How well do first-principles methods describe C20H14 (P21)?

### Volume
| source | value | notes |
|---|---|---|
| measured | 9.96 Å³/atom | 180 K, diffraction |
| r2SCAN+rVV10 | 9.43 Å³/atom | calculated |